Computed values

## rhombohedral CuOSY (No. 160), (11-20) face, 11.4 Å thick film
PBEsol results
surface energy γ: 1.0 J/m^2

## InSe (Pnnm), (001) surface, 10.3 Å film
LAK results
remark: doubtful: it includes the strain energy of another functional's geometry
surface energy γ: 0.5 J/m^2

## orthorhombic tantalum pentoxide (No. 65), (010) face, 13.0 Å thick film
HSE06@PBE results
theoretical energy band gap: 2.8 eV
experiment: bulk Ta2O5 (phase not stated): band gap 4.0 eV

## orthorhombic AsGa3Sb2 (No. 44), (100) face, 8.6 Å thick film
PBE results
conduction band minimum below the vacuum level: 4.0 eV

## AgAlTe2 (I-42d), (110) surface, 13.2 Å film
LDA results
theoretical energy band gap: 1.4 eV
experiment: bulk AgAlTe2 (I-42d): band gap 2.27 eV (300 K, room-temperature measurement quoted from Tell et al.)

## SrCu2O3 (Pmmn)
SevenNet-l3i5 (machine-learned potential) results
V/N: 14 Å3/atom

## tetragonal strontium magnesium tungstate, (100) face, 8.3 Å thick film
LDA results
conduction band minimum below the vacuum level: 3.6 eV

## tetragonal LaLuN2 (No. 123)
LDA results
a: 3.516 angstrom
unit-cell parameter c: 4.974 angstrom
theoretical density: 9.234 g/cm3
average nearest-neighbor distance: 2.486 angstrom
shortest interatomic contact: 2.486 angstrom